PbCsBr2Cl [P4/mmm, No. 123] (-1.6% (100) biaxial strain) was studied in PBEsol0, where its calculated direct gap E_g,dir equals 2.983 eV. Measurements on unstrained PbCsBr2Cl (alloy, Pnma) find a band gap of 2.59 eV.
Mo2SeTe3 [P3m1, No. 156] was studied in LDA+SOC, where its calculated direct gap E_g,dir equals 0.788 eV.
Within PBE0@PBE, 4H-zinc selenide [P63mc, No. 186] (+1.2% (0001) biaxial strain) is found to have a calculated direct gap E_g,dir of 3.053 eV. In experiments on unstrained ZnSe (sphalerite, F-43m), the band gap is 2.58 eV (at Γ).
Within GGA-PBE, Zr3HfO8 [Pm, No. 6] is found to have a calculated direct gap E_g,dir of 4.420 eV.
ZnO [P63mc] was studied in HSE06@PBE, where its calculated direct gap E_g,dir equals 2.406 eV. Experiment gives ZnO (wurtzite, P63mc) a band gap of 3.2 eV.
An ultrathin sheet of GeSb2STe3 (uniaxial ΔL/L_0 = +1.5% along the in-plane direction orthogonal to a shortest lattice vector) was studied in HSE03, where its calculated direct gap E_g,dir equals 0.533 eV.
LiGaO2 (lithium gallate) [P4/mmm, No. 123] (-1.6% [001] uniaxial strain) was studied in GW (G₀W₀@PBEsol), where its calculated direct gap E_g,dir equals 3.868 eV. Measurements on unstrained LiGaO2 (Pna21) find a band gap of 5.2 eV.
SnTiPb2O6 [Pmm2, No. 25] (+1% biaxial strain in (001), no Poisson relaxation) was studied in B3LYP, where its calculated direct gap E_g,dir equals 3.336 eV.
pre-perovskite lead titanate (+2.25% (001) biaxial strain) was studied in PBE0, where its calculated direct gap E_g,dir equals 4.229 eV.
Within HSE06@PBE, TaZnLaSrO6 [F-43m, No. 216] is found to have a calculated direct gap E_g,dir of 5.556 eV.
Within HSE06@PBE, Au2RbCsO4 [Amm2, No. 38] is found to have a calculated direct gap E_g,dir of 3.729 eV.
γ-dicalcium silicate [Pnma, No. 62] (+2% (100) biaxial strain) was studied in HSE06@PBE, where its calculated direct gap E_g,dir equals 6.077 eV.
Within r²SCAN+rVV10, ZnSnF6 [Pm] (-4.5% biaxial strain in the (100) plane) is found to have a calculated direct gap E_g,dir of 3.120 eV.
Within r²SCAN, Si3GeN4SeO [P1, No. 1] (+1.5% biaxial strain in (100), no Poisson relaxation) is found to have a calculated direct gap E_g,dir of 4.167 eV.
h-BN [P63/mmc] (+1.5% uniaxial strain along [1-100]) was studied in rev-vdW-DF2, where its calculated direct gap E_g,dir equals 3.460 eV. As measured, BN (hexagonal layered, P63/mmc) has a smallest direct gap of 6.36 eV (film, 300 K, photocurrent excitation spectroscopy).
Within GW (G₀W₀@PBE), MgSnSTe [R3m, No. 160] is found to have a calculated direct gap E_g,dir of 1.208 eV.
Within HSE06@PBE, SnHfCd4O8 [P2/m, No. 10] (under 2.5 GPa pressure) is found to have a calculated direct gap E_g,dir of 2.480 eV.
An ultrathin sheet of ZrHfN2Cl2 was studied in GGA-PBE, where its calculated direct gap E_g,dir equals 2.268 eV.
ZnCa3O4 [Pm-3m, No. 221] was studied in HSE06@PBE, where its calculated direct gap E_g,dir equals 2.724 eV.
AlSc3Zn2O8 [R-3m, No. 166] (+1% (0001) biaxial strain) was studied in GGA-PBEsol, where its calculated direct gap E_g,dir equals 3.055 eV.
Within GLLB-SC, ZnPbSeTe [R3m, No. 160] is found to have a calculated direct gap E_g,dir of 2.319 eV.
HfAl2CdO6 [P-3m1, No. 164] was studied in r²SCAN, where its calculated direct gap E_g,dir equals 2.341 eV.
Within HSE06@PBE, ZrGe2SiO8 [C2, No. 5] (-1.5% (001) biaxial strain) is found to have a calculated direct gap E_g,dir of 6.320 eV.
Ti2GeSiO8 [C2/m, No. 12] was studied in LAK, where its calculated direct gap E_g,dir equals 1.697 eV.